DFT results

| Crystal | Space group | Case | Functional | Cell volume per atom [Å^3/atom] | experimental value |
|---|---|---|---|---|---|
| BiRbSe2 | R-3m, No. 166 | - | r2SCAN+rVV10 | 31.6 | - |
| RuCo3Y3 | Cmcm, No. 63 | - | DFT (r2SCAN) | 19.1 | - |
| Au3RbCs2As2 | R-3m, No. 166 | - | r2SCAN+rVV10 | 31.8 | - |
| CaP | P-62m | - | DFT (r2SCAN) | 24.1 | - |
| TlCs3F6 | I4/mmm, No. 139 | - | DFT (r2SCAN) | 24.4 | volume = 22.22 Å³/atom (diffraction) |
| Fe5Mn24 | Fmm2, No. 42 | - | DFT (r2SCAN) | 13.7 | - |
| Ti3CS | Cmcm, No. 63 | - | DFT (r2SCAN) | 12.9 | - |
| Ti2PbO5 | Pmmn, No. 59 | - | r2SCAN+U | 13.7 | - |
| V(BF4)2 | C2/m | - | r2SCAN+U+rVV10 | 11.5 | - |
| Mn7(HPO4)4(PO4)2 | P-1 | - | r2SCAN+U | 11.1 | volume = 11.02 Å³/atom (298 K, diffraction) |
| Cr3GaS6 | P3m1, No. 156 | - | DFT (r2SCAN) | 18.4 | - |
| La3Nb8O24 | C2/m | - | DFT (r2SCAN) | 14.0 | - |
| InY3O6 | Ia-3, No. 206 | - | DFT (r2SCAN) | 14.5 | - |
| NaP4N7 | C2/c | - | DFT (r2SCAN) | 11.0 | - |
| TcCu2I6 | P21/c, No. 14 | - | DFT (r2SCAN) | 32.1 | - |
| TiSr3O5 | Pmmn, No. 59 | no spin | r2SCAN+rVV10 | 14.5 | - |
| Ge3Se2S | P3m1, No. 156 | - | r2SCAN+rVV10 | 22.1 | - |
| AlFe4Si3 | R3, No. 146 | - | DFT (r2SCAN) | 11.4 | - |
| AuCs3 | C2/m, No. 12 | - | optB86b-vdW | 71.0 | - |
| La3SbTe2 | Immm | - | DFT (r2SCAN) | 34.6 | - |
| magnesium germanium phosphide (MgGeP2) | I-42d, No. 122 | - | DFT (r2SCAN) | 22.1 | - |
| NiCeC2 | Amm2, No. 38 | - | DFT (r2SCAN) | 13.2 | - |
| CoFe14Si | Cmmm, No. 65 | - | DFT (r2SCAN) | 11.6 | - |
| AlB | R3m, No. 160 | - | DFT (r2SCAN) | 11.1 | - |
| Pd7Mn3 | C2/m, No. 12 | - | DFT (r2SCAN) | 14.9 | - |
| Li2TeS3 | P21/c | - | r2SCAN+rVV10 | 20.1 | - |
| WTaB2 | Amm2, No. 38 | - | DFT (r2SCAN) | 10.8 | - |
| MgAl10O16 | P2/m | - | DFT (r2SCAN) | 9.2 | - |
| PuNi3-type Fe3Th | - | - | DFT (r2SCAN) | 16.4 | volume = 16.27 Å³/atom (diffraction) |
| Sc4TeS2 | Cmcm, No. 63 | - | DFT (r2SCAN) | 20.4 | - |
| C14 ZrAl2 | P63/mmc | - | DFT (r2SCAN) | 17.6 | - |
| tetracalcium diphosphate monoxide (Ca4O(PO4)2) | P21, No. 4 | - | DFT (r2SCAN) | 13.1 | volume = 13.29 Å³/atom (diffraction) |